DFT results

BiFe2InO6 (#146) by HSE06 hybrid DFT -> calculated energy band gap 2.73 eV
Ge4SSe3 (#6), (001) biaxial strain, ε = -1% by HSE06@PBE -> calculated energy band gap 0.96 eV; vs expt.: GeS0.25Se0.75 (alloy, Pnma): band gap 1.27 eV (nanostructure, diffuse reflectance)
tetragonal O3PbTi, -0.75% [110] uniaxial strain by GW (G0W0@PBE) -> calculated energy band gap 3.80 eV
Al2SSe (#187) by PBE+D3(BJ) -> calculated energy band gap 1.28 eV
Cd4Mg2Se3Te3 (#156), -2.4% [11-20] uniaxial strain by HSE06 hybrid DFT -> calculated energy band gap 1.24 eV
Cs2PbGeI6 (Fm-3m), +3% biaxial strain in the (001) plane by HSE06@PBE -> calculated energy band gap 1.28 eV
TaVO5 (Pm) by HSE06+D3(BJ) -> calculated energy band gap 2.07 eV
Cd2MgTe3 (#156), -2.4% [11-20] uniaxial strain by HSE06@PBE -> calculated energy band gap 1.72 eV
Cl6Cs2LaLi (#123), P4/mmm ordering, 33% unlike pairs by HSE06@PBE -> calculated energy band gap 4.51 eV
Cd2MgS3 (#71) by PBE+D3 -> calculated energy band gap 0.69 eV
Hf3Si4Zr (#6), (001) biaxial strain, ε = +2.4% by DFT (PBEsol) -> calculated energy band gap 0.00 eV
Cs2F6Si (#225) by HSE06@PBE -> calculated energy band gap 9.49 eV
SrAl2Te4 (I422) by GW (G0W0@PBE) -> calculated energy band gap 2.15 eV
CdF2 (P3121) by GW (G0W0@PBE) -> calculated energy band gap 4.34 eV; vs expt.: CdF2 (Fm-3m): band gap 7.8 eV (an indirect gap, at an unstated temperature)
AsBrMn2 (#156), at 3 GPa by HSE06 hybrid DFT -> calculated energy band gap 0.00 eV
CdCu2S4Sn (#121), in the Cu2CdSnSe4 lattice by PBE+D3(BJ) -> calculated energy band gap 0.00 eV; vs expt.: unstrained CdCu2S4Sn (I-42m): band gap 1.38 eV
L10 AuCu (P4/mmm), -1% biaxial strain in the (001) plane by r2SCAN meta-GGA -> calculated energy band gap 0.00 eV
SiC (R-3m) by PBE0@PBE -> calculated energy band gap 1.76 eV; vs expt.: SiC (4H, P63mc): band gap 3.26 eV (below 5 K)
CrO12W3 (#123), in the W3MoO12 lattice by LAK (remark: doubtful) -> calculated energy band gap 0.00 eV
AlO3Sc (#8), in the ScGaO3 lattice by DFT (PBEsol) -> calculated energy band gap 3.01 eV
SbP4TaO10 (Pc) by HSE06@PBE -> calculated energy band gap 2.86 eV
AlGaN3Sb (#9) by r2SCAN+rVV10 -> calculated energy band gap 1.71 eV
cristobalite-type BO4P (#82) by HSE06@PBE -> calculated energy band gap 9.57 eV
zinc-blende BP (#216) by HSE06@PBE -> calculated energy band gap 1.96 eV; vs expt.: band gap 2.0 eV (300 K)
D022 Al3Ta (#139), -1% [110] uniaxial strain by DFT (PBEsol) -> calculated energy band gap 0.00 eV; vs expt.: unstrained Al3Ta (I4/mmm): band gap 0 eV (metallic, no gap)
tetragonal rutile O2Sn, +1.5% strain along [001], no Poisson relaxation by HSE06@PBE -> calculated energy band gap 2.12 eV; vs expt.: unstrained O2Sn (P42/mnm): band gap 3.6 eV (300 K, optical)
AsBaCa2P (#99), (100) biaxial strain, ε = +0.8% by DFT (PBE) -> calculated energy band gap 1.62 eV
AlIn4P5 (#44), at 8 GPa by DFT (PBE) -> calculated energy band gap 1.41 eV; vs expt.: Al0.2In0.8P (P63mc): band gap 1.8 eV (nanostructure, 300 K, broad cathodoluminescence peak assigned to the shell)
AsBrCuGa (#24) by rSCAN -> calculated energy band gap 0.36 eV
CdHg2Zn2Te5 (Imm2), +1.5% uniaxial strain along [100] by r2SCANh -> calculated energy band gap 1.03 eV
hexagonal La2O3 (P-3m1) by DFT (PBEsol) -> calculated energy band gap 3.77 eV; vs expt.: band gap 5.5 eV
Ta3W2Ru5 (P2/m), at 4 GPa by DFT (PBE) -> calculated energy band gap 0.00 eV